Computed values

Crystal, Space group, Method, Cell volume per atom [Å³/atom], measured
ZnCo2O3, Cmc21, r2SCAN+U, 11.9, -
Heusler Ru₂ZrSn, -, r2SCAN, 16.6, -
As2 K5 N9 O4, P1, LDA, 16.2, -
Au2 Hg1 Se2, Cmce, r2SCAN+rVV10, 26.0, -
tetragonal tungsten trioxide, P4/ncc, r2SCAN+D4, 13.4, volume = 13.74 Å³/atom (diffraction)
rubidium sulfide, I4₁/amd, r2SCAN+rVV10, 53.7, Rb2S (Fm-3m): volume = 37.31 Å³/atom (diffraction)
CaFe2AsP, P4/mmm, PBEsol, 14.8, -
Mn5Fe4Co6Si5, I-4, r2SCAN, 10.8, -
Li3 N3 Os1 Sr1, R3̄, r2SCAN, 12.2, -
RbZn2(BO3)Br2, R32, r2SCAN, 23.5, -
Li2Fe2(SO4)2F3, R3, r2SCAN+U, 11.7, -
cadmium diphosphide, Pna2₁, r2SCAN, 23.4, volume = 23.07 Å³/atom (diffraction)